Computed values

MS2 gives Au7Zn (space group Fm-3m) an electronic DOS in a window of about ±0.2 eV centered on the Fermi energy of 0.310 states/eV per atom.
r2SCAN gives RhIr3Ti2Ta2 (space group Fmmm) (lattice fixed to that of Ta2Mn2Ir3Rh) (remark: without LO-TO splitting) a highest Γ-point phonon frequency of 283 cm^-1.
r²SCAN-L gives ordered Cd0.75Hg0.25S0.25Se0.75 (space group Pm) a CBM effective mass of 0.06 mₑ.
r2SCAN predicts that CaHe2HfF6 (space group Fm-3m) has a formation energy from the elements of -3.3 eV atom⁻¹.
HSE06 predicts that MgSn5 (space group R32) has an electronic DOS in a window of about ±0.2 eV centered on the Fermi energy of 0.539 states/eV per atom.
SevenNet-l3i5 (machine-learned potential) predicts that ordered Ba0.5Sr0.5Ag2GeSi (space group Amm2) (biaxially strained by +4.5% in the (001) plane, cell otherwise fixed) has an elastic strain energy of 28.95 meV atom⁻¹ and a ⟨σ∥⟩ (tension positive) of 4.111 GPa.
MACE-MPA-0 (machine-learned potential) gives LiZn9 (space group P4/mmm) a formation energy from the elements of 0.0 eV atom⁻¹.
PBEsol gives Rb3KNa4S4 (space group I4mm) a static εr of 9.
mBEEF predicts that SrHgIn2Ge (space group I4mm) (-2.4% biaxial strain in the (110) plane) has a volume of 26 Å³ per atom.
LDA gives Al2Ni3Ca (space group P6/mmm) (pressure: 4 GPa) a softest optical mode frequency at q = 0 (negative if unstable) of -30.98 cm^-1.
PBEsol gives palladium diantimonide (PdSb2) (space group Pnnm) (uniaxially strained by -1.2% along [010]) a volume of 23 Å³ per atom. Experiment gives unstrained PdSb2 (Pa-3) a volume of 22.45 Å³/atom (diffraction).
HSE06 predicts that Al3CdY3Ge2 (space group P-62m) has a formation energy from the elements of -0.6 eV atom⁻¹.
SevenNet-0 (machine-learned potential) predicts that C15 Co2Yb (under biaxial strain of +3% in the (001) plane) has a volume of 15 Å³ per atom. In the lab, unstrained Co2Yb (Fd-3m) shows a volume of 15.04 Å³/atom (diffraction).
PBEsol predicts that TaWMo2N4 (space group Amm2) has an elastic Debye temperature θD of 598.4 K.
GFN1-xTB (tight binding) gives ordered Ge0.5Si3.5C (space group R3m) (pressure: 4 GPa) an electronic DOS in a window of about ±0.2 eV centered on the Fermi energy of 0.076 states/eV per atom.
PBEsol+DMFT gives BiTi3 (space group Pm-3n) a largest long-lived d-shell local moment in the paramagnetic state of 0.373 μB, a largest instantaneous d-shell moment m_inst of 1.718 μB and a quasiparticle mass renormalisation of 1.346.
PET-MAD-S 1.6 (machine-learned potential) gives Sc4AsSbPBi (space group P2/m) a formation energy from the elements of -1.2 eV atom⁻¹.
r2SCAN predicts that Zn2CaO3 (space group P6_3mc) has a harmonic average of the effective mass of holes over crystal directions of 1.165 mₑ.
HSE12s+SOC predicts that GaAu2Y3 (space group P4/mmm) has a calculated energy band gap of 0.0 eV.
r²SCAN+D4 gives ordered CaHg0.5Zn0.5S2 (space group R3m) an average high-frequency dielectric constant of 4.963 and a mean long-wavelength refractive index of 2.228.
PBEsol predicts that Rh2NbTi5 (space group P-4m2) has a single-crystal elastic constant C33 of 259.3 GPa, a single-crystal elastic constant C44 of 22.29 GPa, a Poisson's ratio from the Hill-averaged bulk and shear moduli of 0.417, a longitudinal acoustic velocity (polycrystalline average) of 5.404 km/s, a transverse elastic wave velocity in the polycrystal of 2.040 km/s and an elastic Debye temperature θD of 276.6 K.
SOGGA11-X gives MnHgCl2 (space group C2/m) (+0.8% biaxial strain in the (010) plane) a calculated energy band gap of 3.5 eV.
PBEsol gives ordered SnHg2Se2.5Te0.5 (space group P3m1) a softest optical mode frequency at q = 0 (negative if unstable) of 19.84 cm^-1.
PBEsol gives RhSrSb (space group P6_3/mmc) a formation energy from the elements of -0.7 eV atom⁻¹.